First-principles data

compound  space group  case  theory  remark  volume per atom [Å3/atom]  experimental value
cubic Ge1 Mg3 O1  Pm-3m  -  PBEsol  -  14.9  -
rhombohedral niobium gallium carbide (Nb2GaC)  R-3m  -  PET-MAD-S 1.6 (machine-learned potential)  -  14.5  -
tetragonal intermetallic Mg4ZrAg5  P4/mmm  -  r2SCAN  -  18.3  -
TlIrS2  P63/mmc  -  PET-OMat-S (machine-learned potential)  -  21.1  -
orthorhombic As1 Ga5 N2 P2  C2221  -  r2SCAN  -  16.6  -
tetragonal intermetallic Ba2Pt3CuSn4  P-4m2  P = 0.5 GPa  HSEsol  -  23.1  -
cubic barium strontium uranium oxide (Ba2SrUO6)  Fm-3m  -  r2SCAN  -  17.7  -
monoclinic Ge2 Ni1 Pd1 Si2 Zr4  Cm  -  PET-OMat-S (machine-learned potential)  -  17.1  -
tetragonal yttrium cobalt oxide (Y3CoO)  P4/mbm  -  r2SCAN  -  19.6  -
tetragonal intermetallic ZrAu4  I4/m  -  HSE06  -  18.0  -
tetragonal Ag1 B1 Ge1 S4  I-4  -  HSE06  -  20.0  -
rhombohedral scandium sulfide (Sc3S)  R-3c  -  r2SCAN  -  22.6  -
1T-Li2NiO2  -  spin-parallel state  SOGGA  -  8.2  Li2NiO2 (Immm): volume 9.39 Å³/atom (diffraction)
cubic Ta  Fd-3m  -  TM  -  18.5  Ta (P-421m): volume 18.41 Å³/atom (diffraction)
tetragonal intermetallic PdNiInSn  P4mm  ε_[001] = -1.2%, uniaxial  SOGGA  -  16.9  -
trigonal S4 Sn3 Te2  P3m1  -  r2SCAN+D3(BJ)  -  26.0  -
CrIr7  Fm-3m  -  HSE06  -  13.9  -
monoclinic Hg1 Li2 S3 Se1 Si1  Cm  -  MACE-MPA-0 (machine-learned potential)  -  22.0  -
cubic tin sulfide (SnS)  Pm-3m  -  r2SCAN  -  22.1  SnS (Pnma): volume 24.31 Å³/atom (diffraction)
Li2SOH2  Pm  -  r2SCAN  -  11.7  -
cubic ruthenium cobalt silicide (Ru2CoSi)  F-43m  -  optPBE-vdW  -  13.1  -
orthorhombic indium gallium aluminum nitride (InGaAlN3)  Pmm2  Pmm2 ordering, 60% unlike pairs  r2SCAN  -  12.3  -
monoclinic As1 Cd1 P1  C2  P = 1 GPa  r2SCAN  -  21.1  -
monoclinic Re1 S3 Se3 W2  Cm  -  rVV10  -  19.9  -
NaAlW2O8  P-3m1  -  PBEsol  -  14.1  -
tetragonal lanthanum lutetium aluminum oxide (LaLuAl2O6)  P4/mmm  -  SevenNet-0 (machine-learned potential)  -  10.5  -
orthorhombic lithium cadmium chloride (LiCdCl3)  Cmc21  -  r2SCAN+D3(BJ)  -  22.9  -
orthorhombic tantalum gallium oxide (TaGa2O4)  Imma  -  CHGNet 0.3.0 (machine-learned potential)  doubtful: it relaxed to a cell whose proportions differ from the given one's by over 8%  16.3  -
FeB-type ZrGe  -  -  r2SCAN  -  18.8  -
triclinic C16H8N2  P-1  P = 3 GPa  rVV10  -  8.9  C16H8N2 (P-1) at ambient pressure: volume 10.38 Å³/atom (103 K, diffraction)
monoclinic molybdenum bromide (MoBr4)  C2/m  ε_[001] = +0.8%, uniaxial  r2SCAN+rVV10  -  27.2  -
monoclinic barium tantalum sulfide (BaTa2S6)  C2/m  biaxially strained by +2% in the (100) plane  PET-OMat-S (machine-learned potential)  -  28.3  -